DFT results

At the DFT-r2SCAN level, Zr5Mo in No. 12 (+2.4% (001) biaxial strain) shows a density of states within about 0.2 eV of the Fermi level of 1.281 states/eV per atom, an energy relative to the unstrained cell of 12.93 meV/atom and a mean in-plane stress, positive in tension of 3.727 GPa.
At the DFT-HSE06 level, ordered Zr0.25Ti0.75C in No. 65 shows a density of states within about 0.2 eV of the Fermi level of 0.095 states/eV per atom.
At the DFT-PBEsol level, ordered Mo0.375W0.625 in No. 25 (in the unit cell of Nb3W5) shows a density of states within about 0.2 eV of the Fermi level of 0.405 states/eV per atom.
At the DFT-PBEsol level, MgGa2 in C2/c shows a density of states within about 0.2 eV of the Fermi level of 0.391 states/eV per atom, a Drude plasma energy (mean over directions) of 8.176 eV and a resistivity times mean free path, ρλ (mean over directions) of 8.495 10⁻¹⁶ Ω m².
According to DFT-PBEsol, vanadium trialuminide in No. 221 (at 12 GPa) has a density of states within about 0.2 eV of the Fermi level of 0.691 states/eV per atom and a mean Fermi velocity of 4.080 10⁵ m/s.
According to rev-vdW-DF2, Mo2GeSn in R-3m has a density of states within about 0.2 eV of the Fermi level of 0.853 states/eV per atom.
At the TPSS level, PtCd3 in No. 47 shows a density of states within about 0.2 eV of the Fermi level of 0.304 states/eV per atom and a mean Fermi velocity of 10.26 10⁵ m/s.
At the TM level, TiV4W in No. 216 shows a density of states within about 0.2 eV of the Fermi level of 1.606 states/eV per atom.
At the DFT-HSE06 level, ordered SrRu2Si1.5Ge0.5 in No. 38 shows a density of states within about 0.2 eV of the Fermi level of 0.142 states/eV per atom.
According to DFT-HSE06, YNi4Ga in No. 65 has a density of states within about 0.2 eV of the Fermi level of 0.338 states/eV per atom, a shear modulus (Hill average) of 64.87 GPa, a Young's modulus (Hill average) of 169.5 GPa, a Poisson's ratio (Hill average) of 0.306, a longitudinal speed of sound in a polycrystal of 5.439 km/s and a transverse speed of sound in a polycrystal of 2.873 km/s.
According to LAK, manganese aluminium boride MAB phase in No. 65 has a density of states within about 0.2 eV of the Fermi level of 0.564 states/eV per atom, a spin polarisation near the Fermi level of -48.65 % and a largest spin moment on one atom of 2.510 μB. In the lab, it shows an ordered moment of 0.71 μB (for Mn, at 1.6 K, by neutron diffraction).
According to rMS-RPBEl, Mg4PdGa in I422 has a density of states within about 0.2 eV of the Fermi level of 0.333 states/eV per atom.
At the mBEEF level, ZrTiPdIn in No. 99 shows a density of states within about 0.2 eV of the Fermi level of 0.921 states/eV per atom.
At the vdW-DF3-opt2 level, TiZn2 in P-3m1 shows a density of states within about 0.2 eV of the Fermi level of 0.595 states/eV per atom.
According to mBEEF, ScZrCu4Ga2 in No. 187 has a density of states within about 0.2 eV of the Fermi level of 0.408 states/eV per atom.
According to LAK, niobium gallium carbide in No. 160 has a density of states within about 0.2 eV of the Fermi level of 0.373 states/eV per atom and a mean Fermi velocity of 5.060 10⁵ m/s.